First-principles data

Task: estimate the PBEsol result for CoIr₂Fe [Pmmn, orthorhombic] ((001)-plane biaxial strain: -1%).
Answer: mean atomic volume 12.1 Å^3/atom

In experiments on C10H4F2O2S (Pnma), the volume is 11.22 Å³/atom (120 K, diffraction).
Q: What does r2SCAN+rVV10 give for C₁₀H₄F₂O₂S [Pnma, orthorhombic]?
A: The mean atomic volume is 10.9 Å^3/atom.

Task: estimate the PET-OMat-S (machine-learned potential) result for PdZrSr₂O₆ [P4/mmm, tetragonal] (P4/mmm chemical order, 33% hetero-pairs).
Answer: mean atomic volume 13.7 Å^3/atom

Task: estimate the GFN1-xTB (tight binding) result for Ga3AlP2SbAs [P1] (at 1 GPa).
Answer: mean atomic volume 23.3 Å^3/atom

Task: estimate the PBEsol result for CdSbAs [P3m1].
Answer: mean atomic volume 24.1 Å^3/atom

Q: What does r2SCAN give for HfZr2Hg3 [I4/mmm]?
A: The mean atomic volume is 21.2 Å^3/atom.

Q: What does PBEsol give for tungsten hemicarbide [P-31m, trigonal]?
A: The mean atomic volume is 12.4 Å^3/atom.

Task: estimate the PET-MAD-S 1.6 (machine-learned potential) result for Li2SrAsP [I4mm].
Answer: mean atomic volume 19.5 Å^3/atom